Calculated properties

When ScGaN2 [P3m1] (at 15 GPa) is calculated with PBEsol, the unit-cell parameter a is 3.323 Å, the c is 4.898 Å, the mass density is 5.060 g/cc, the mean nearest-neighbor separation is 1.940 Å, the shortest bond length from Ga to its first coordination sphere is 1.910 Å and the d_max from Ga to its first coordination shell is 1.961 Å.
We ran PBEsol on TaRuCo2 [P4/mmm] and found that its unit-cell parameter a is 3.698 Å, its c is 3.662 Å, its mass density is 13.26 g/cc and its mean nearest-neighbor separation is 2.602 Å.
As measured, unstrained LiBGeO4 (I-4) has a = 4.502, c = 6.901 Å (single crystal, single-crystal XRD). We ran PBEsol on LiBGeO4 [I-4] (-0.8% equibiaxial strain in (001)) and found that its unit-cell parameter a is 4.476 Å, its c is 6.957 Å, its mass density is 3.678 g/cc, its mean nearest-neighbor separation is 1.588 Å, its shortest bond length from B to its first coordination sphere is 1.476 Å and its d_max from B to its first coordination shell is 1.476 Å.
As measured, AlN (hexagonal, P63mc) at ambient pressure has a = 3.11, c = 4.979 Å and a density of 3.26 g/cm³ (theoretical). We ran PBEsol on AlN (aluminium nitride) (P = 8 GPa) and found that its unit-cell parameter a is 3.077 Å, its c is 4.912 Å, its mass density is 3.379 g/cc, its mean nearest-neighbor separation is 1.868 Å, its shortest bond length from N to its first coordination sphere is 1.868 Å and its d_max from N to its first coordination shell is 1.880 Å.
As measured, Cu (cubic, Fm-3m) at ambient pressure has a = 3.61 Å. As measured, Cu (fcc, Fm-3m) at ambient pressure has a density of 8.92 g/cm³ (298 K). We ran PBEsol on Cu (copper) (P = 1.5 GPa) and found that its unit-cell parameter a is 3.554 Å, its mass density is 9.402 g/cc, its mean nearest-neighbor separation is 2.513 Å, its shortest bond length from Cu to its first coordination sphere is 2.513 Å, its d_max from Cu to its first coordination shell is 2.513 Å and its volume strain εV is -0.856 %.
Experimentally, Li2CaGeO4 (I-42m) has a = 5.141, c = 6.595 Å. When Li2CaGeO4 (lithium calcium germanate) [I-42m] is calculated with PBEsol, the unit-cell parameter a is 5.120 Å, the c is 6.569 Å, the mass density is 3.676 g/cc and the mean nearest-neighbor separation is 1.892 Å.
In experiments on NbB2 (P6/mmm), a = 3.089, c = 3.3 Å (ε, AlB2 type) and the density is 6.97 g/cm³ (hexagonal). We ran r2SCAN on AlB2-type niobium diboride [P6/mmm] and found that its unit-cell parameter a is 3.103 Å, its c is 3.320 Å, its mass density is 6.871 g/cc and its mean nearest-neighbor separation is 2.008 Å.
We ran PBEsol on GeC (germanium carbide) [R-3m] and found that its unit-cell parameter a is 3.220 Å, its c is 16.37 Å, its mass density is 5.740 g/cc, its mean nearest-neighbor separation is 1.777 Å, its shortest bond length from Ge to its first coordination sphere is 1.994 Å and its d_max from Ge to its first coordination shell is 1.994 Å.